Simulation summary

Calculations on CeOsPN [P4/nmm] with r²SCAN yield a volume of 15.7 Å3/atom.
Calculations on Li4TiCuP3 [Imm2] with r2SCAN+rVV10 yield a volume of 15.7 Å3/atom.
Calculations on Ga2Te11(NH2)2 [P1] with r2SCAN+rVV10 yield a volume of 25.4 Å3/atom.
With r²SCAN, we obtain for Rh3InSnSb [P-6] a volume of 19.6 Å3/atom.
Experimentally, NaAsSe2 (Pc) has a volume of 25.47 Å³/atom (100 K, diffraction). Calculations on NaAsSe2 [P2/c] with r²SCAN yield a volume of 24.5 Å3/atom.
Calculations on LiVO2 [I4_1/amd] with r2SCAN+U yield a volume of 8.9 Å3/atom.
With DFT-LDA, we obtain for ScCrC2 [P6_3/mmc] a volume of 9.8 Å3/atom.
With HSE, we obtain for RaPb2F6 [P-3m1] a volume of 19.0 Å3/atom.